Calculated properties

rhombohedral Hg3AgSi2OF13 (space group No. 160) / an optimally tuned hybrid with spin-orbit coupling / calculated VBM–CBM gap: 4.2 eV
tetragonal BeRhLi4H4 (space group No. 99) / hybrid DFT (HSE06) / calculated VBM–CBM gap: 0.0 eV
monoclinic FeTlTe2 (space group No. 14) / hybrid DFT (HSE06) / calculated VBM–CBM gap: 1.2 eV; vs experiment: FeTlTe2 (phase not stated): band gap = 0.42 eV (electrical conductivity vs temperature)
Nb7Mn4Pd2 (space group C2/m) / DFT (r2SCAN) / calculated VBM–CBM gap: 0.0 eV
SrZrSi (space group Pmmn) / DFT (r2SCAN) / calculated VBM–CBM gap: 0.0 eV
Pt8ReO4(PO4)(SO4)6 (space group P2) / hybrid DFT (HSE06) / calculated VBM–CBM gap: 1.5 eV
BaBiSnF7 (space group P21) / DFT (r2SCAN) / calculated VBM–CBM gap: 4.4 eV
tetragonal ordered Mg0.25Zn0.75S (space group No. 139) / hybrid DFT (HSE06) / calculated VBM–CBM gap: 0.8 eV; vs experiment: Mg0.25Zn0.75S (alloy, P63mc): band gap = 3.95 eV (film, 300 K, optical transmission)
orthorhombic Mo2FeK3O9 (space group No. 63) / hybrid DFT (HSE06) / calculated VBM–CBM gap: 3.2 eV
orthorhombic MnCaGe (space group No. 62) / DFT (r2SCAN) / calculated VBM–CBM gap: 0.4 eV
monoclinic SnTi2O6 (space group No. 15) / r2SCAN+rVV10 / calculated VBM–CBM gap: 3.0 eV
rhombohedral GaZn2MgN3 (space group No. 160) / hybrid DFT (HSE06) / calculated VBM–CBM gap: 1.4 eV
triclinic AlGaMnTe3Se (space group No. 1) / hybrid DFT (HSE06) / calculated VBM–CBM gap: 2.1 eV
monoclinic Ru2MgTe5 (space group No. 4) / r2SCAN+rVV10 / calculated VBM–CBM gap: 0.3 eV
orthorhombic SbI2Cl (space group No. 62) / hybrid DFT (HSE06) / calculated VBM–CBM gap: 3.2 eV
ScAl2N3 (space group I4cm) / DFT (r2SCAN) / calculated VBM–CBM gap: 2.7 eV